Calculated properties

CaBi2O6 (P-31m), -0.5% biaxial strain in the (10-10) plane | PET-MAD-S 1.6+D3(BJ) (machine-learned potential) | volume per atom 14.5 Å³/atom
La3Pd4Zn4 (No. 71) | DFT-r2SCAN | volume per atom 20.5 Å³/atom
In2Al6Sb5As3 (No. 156), -1% isotropic strain within the (0001) plane | DFT-r2SCAN | volume per atom 27.9 Å³/atom
arsenic monosulfide (No. 36), at 4.5 GPa | rev-vdW-DF2 (remark: doubtful: it relaxed to a cell whose proportions differ from the given one's by over 8%) | volume per atom 19.0 Å³/atom [observed: AsS (P21/c) at ambient pressure: volume = 24.91 Å³/atom (293 K, diffraction)]
Ba3Ni2O5 (No. 71) | DFT-r2SCAN | volume per atom 15.8 Å³/atom
CoSbS3 (No. 12) | rev-vdW-DF2 | volume per atom 19.8 Å³/atom
wurtzite mercury telluride | WC | volume per atom 34.9 Å³/atom [observed: HgTe (F-43m): volume = 33.50 Å³/atom (diffraction)]
Fe4PtPdNi2 (Cmmm) | DFT-PBEsol | volume per atom 12.1 Å³/atom